Simulation summary

Ge2Si2C (R3m)
functional: HSE
density of states within about 0.2 eV of the Fermi level: 0.082 states/eV per atom

Co₂FeAl (P4/mmm)
functional: r²SCAN
volume: 11 Å³ per atom

WPt (Pmma)
functional: WC
mean Fermi velocity: 3.973 10⁵ m/s

RbNa₂CuO₂ (Pnnm)
functional: GGA-PBEsol
remark: without LO-TO splitting
top optical phonon: 656 cm⁻¹

GeSb₂Te₄ (R3m), +1% biaxial strain parallel to (0001)
functional: rVV10
remark: without LO-TO splitting
top optical phonon: 167 cm⁻¹
measured: GeSb2Te4 (alloy, R-3m): highest zone-centre phonon 172.5 cm⁻¹ (film, Raman scattering at 633 nm)

Y₅Ge (C2/m)
functional: PET-OMat-S (machine-learned potential)
remark: doubtful
shear modulus (Hill average): 13.33 GPa
Young's modulus (Hill average): 35.85 GPa
Poisson's ratio (Hill average): 0.345
longitudinal speed of sound in a polycrystal: 3.455 km/s
transverse speed of sound in a polycrystal: 1.681 km/s
elastic Debye temperature: 180.3 K

InSc2Hf (P4/mmm)
functional: r²SCAN
energy of formation: -0.3 eV per atom

GaAlBAs₃ (P3m1), P = 5 GPa
functional: GGA-PBEsol
volume: 19 Å³ per atom